DFT results

MoW2GeSi5 in Cm, neutral Si monovacancy (next to 3 Ge, 1 Mo, 2 Si and 4 W), relative to the pure elements, supercell of 27 atoms; MACE-MPA-0 (machine-learned potential); formation enthalpy: 1.68 eV
hafnium ditelluride in P-3m1, at a (0001) biaxial strain of -2%; PBE+D3(BJ); cell parameter a: 3.811 angstrom; cell parameter along the c axis: 6.645 angstrom [expt.: unstrained HfTe2 (hexagonal, P-3m1): a = 3.95, c = 6.66 Å]
CdPbTe2 in R-3m; SevenNet-0 (machine-learned potential); lowest zone-center optical phonon frequency (negative if imaginary): 35.77 cm^-1
Pt2Sn2S3Se3Te2 in Pm; GGA-PBEsol; formation enthalpy: -0.36 eV/atom
CuAg3I4 in P-43m; GGA-PBE (remark: doubtful); one-third of the trace of the high-frequency dielectric tensor: 5.520
Zn2MgO3 in Imm2, (010) surface plane, 19.4 Å slab; GGA-PBE; E_vac − E_CBM: 4.58 eV
ordered Al0.75Ga0.25As in P-43m; GGA-PBEsol; enthalpy of mixing ΔH_mix from the F-43m end members AlAs and GaAs: 2.477 meV/atom
aluminum tantalate in Cmc21; GGA-PBE; atomic volume: 12.2 A^3/atom [expt.: AlTaO4 (C2/m): volume 11.73 Å³/atom (diffraction)]
ordered Sn0.375Si0.125Ge0.5 in P-43m; GGA-PBEsol; atomic volume: 26.5 A^3/atom
Ag5PS4I2 in Amm2; HSE06@PBE; theoretical E_g: 2.06 eV
C54 titanium digermanide in Fddd; PW91; average DOS within approximately ±0.2 eV of the Fermi level: 0.373 states/eV per atom
InGaAsSb in R3m, Ge substituting for Ga, 1 in 7; LDA; average DOS within approximately ±0.4 eV of the Fermi level: 0.167 states/eV per atom
Zn3Cd2MgO6 in P31m; HSEsol (remark: doubtful: it includes the strain energy of another functional's geometry); enthalpy of mixing ΔH_mix from the P3m1 end members CdZnO2 and MgZnO2: -10.17 meV/atom
tetragonal lanthanum vanadate; LDA (remark: doubtful: it includes the strain energy of another functional's geometry); formation enthalpy: -3.33 eV/atom
Zn3S2Se in R3, In substituting for Zn (site 4 of 4), 1 in 12; SevenNet-0 (machine-learned potential); ΔE_sub: 0.75 eV
corundum-type indium oxide, (0001) surface plane, 9.7 Å slab; HSE06@PBE; ionization potential (IP): 7.71 eV [expt.: In2O3 (Ia-3): ionisation energy 8.15 eV]